Simulation summary

Task: estimate the HSE06+D3 result for C₁₇H₂₂B₁₀ (P-1) (pressurized to 0.5 GPa) (remark: doubtful).
Answer: harmonic mean of the directional hole effective masses 4.289 m_e

Task: estimate the r2SCAN+D3(BJ)-ATM result for C₅H₄Br₂OS₂ (C2/c).
Answer: E_form -0.21 eV/atom

Task: estimate the GLLB-SC result for Tl2PdF3Br (Amm2).
Answer: harmonic mean of the directional hole effective masses 1.357 m_e

Q: What does CHGNet 0.3.0 (machine-learned potential) give for Mo3S4 (R-3) (-1.5% uniaxial strain along [1-100])?
A: The strain energy is 0.369 meV per atom and the σ_uniaxial (tensile > 0) is -0.330 GPa.

Task: estimate the DFT-r2SCAN result for Be₄OsGe (F-43m).
Answer: theoretical density 8.636 g/cm^3, avg. NN distance r_NN 2.287 Å, a 6.126 Å and mean distance between the osmium site and the 16 closest atoms 2.567 Å

Q: What does DFT-PBEsol give for Pd2AgCu3 (Fddd)?
A: The electronic density of states near the Fermi level (within about 0.4 eV) is 0.380 states/eV per atom, the modulus of rigidity (Hill average) is 40.83 GPa, the Hill-averaged Young's modulus is 113.4 GPa, the ΔE (vs. I4/mmm phase) is 26.83 meV per atom, the ν_VRH is 0.388 and the longitudinal sound speed in the polycrystalline material is 4.598 km s⁻¹.

Q: What does DFT-PBEsol give for Sc3Fe2Cu6Ni (R-3m)?
A: The E_form is -0.15 eV/atom.

Task: estimate the r2SCAN0 result for Sn₂Ge₂SeTe₃ (Pm) (uniaxial strain ε = +0.8% along [010]).
Answer: calculated bandgap energy 1.47 eV

Q: What does DFT-PBEsol give for Ag₂CuIn₃ (P3m1)?
A: The E_form is 0.10 eV/atom.

Task: estimate the MS-PBEl result for In₄NP₂Sb (P3m1) (ordered, space group P3m1, 40% unlike pairs).
Answer: electronic density of states near the Fermi level (within about 0.4 eV) 0.110 states/eV per atom

Q: What does DFT-r2SCAN give for BaCaTi₂O₆ (Pmm2) ((100) in-plane biaxial strain of +1.2%)?
A: The mean atomic volume is 12.5 Å³/atom.

Task: estimate the DFT-HSE06 result for MgV2O6 (P-31m).
Answer: a 4.817 Å, cell length c 4.519 Å, theoretical density 4.062 g/cm^3 and avg. NN distance r_NN 1.882 Å

Task: estimate the TM result for SbAlPAs (I4₁md).
Answer: mean atomic volume 19.7 Å³/atom

Q: What does DFT-HSE06 give for GaAl4N5 (I4/m) (-4.5% uniaxial strain along [100])?
A: The calculated bandgap energy is 4.67 eV.

Q: What does DFT-PBEsol give for Fe₂GaC (P-6m2) (under biaxial strain of -3% in the (10-10) plane, other dimensions fixed)?
A: The electronic density of states near the Fermi level (within about 0.4 eV) is 0.665 states/eV per atom, the largest atomic spin magnetic moment is 1.137 μ_B, the strain energy is 29.33 meV per atom and the mean in-plane stress σ_∥ (positive = tensile) is -16.57 GPa.

Task: estimate the DFT (LDA) result for TiCoPtZn (F-43m) (remark: not the ground state).
Answer: electronic density of states near the Fermi level (within about 0.2 eV) 0.715 states/eV per atom, mean magnitude of the group velocity on the Fermi surface 2.857 10⁵ m/s, spin polarization near E_F 4.59 % and largest atomic spin magnetic moment 0.560 μ_B

Task: estimate the DFT-r2SCAN result for Zn5CdSiO8 (Immm).
Answer: median photon energy hν for optical transitions 9.105 eV

Q: What does r2SCAN+D3(BJ) give for Sc₂BiSbTe₆ (Cm)?
A: The harmonic mean of the directional hole effective masses is 0.535 m_e.

Task: estimate the DFT-r2SCAN result for In₃AlSbP₂As (Ima2).
Answer: calculated smallest valence-to-conduction band gap at the same k-point 0.424 eV

Q: What does r2SCAN+SOC give for MgLaIrGe₂ (C2)?
A: The electronic density of states near the Fermi level (within about 0.4 eV) is 0.410 states/eV per atom.

Q: What does DFT (LDA) give for UAu₂ (Cmmm) ((001) in-plane biaxial strain of +3%)?
A: The electronic density of states near the Fermi level (within about 0.4 eV) is 1.651 states/eV per atom, the strain energy is 32.70 meV per atom and the mean in-plane stress σ_∥ (positive = tensile) is 8.704 GPa.

As measured, ZrTe (P-6m2) has a volume of 23.68 Å³/atom (diffraction).
Task: estimate the PET-OMat-S (machine-learned potential) result for ZrTe (I4₁md).
Answer: mean atomic volume 24.3 Å³/atom

Q: What does DFT (LDA) give for ordered ScTe₀.₅S₀.₅ (P4/mmm)?
A: The E_form is -1.51 eV/atom.

Experiment gives unstrained ZnS (zinc blende, F-43m) a band gap of 3.7 eV.
Task: estimate the DFT-PBEsol result for 15R-ZnS (+2.25% [1-100]/[11-20] shear strain).
Answer: calculated smallest valence-to-conduction band gap at the same k-point 2.089 eV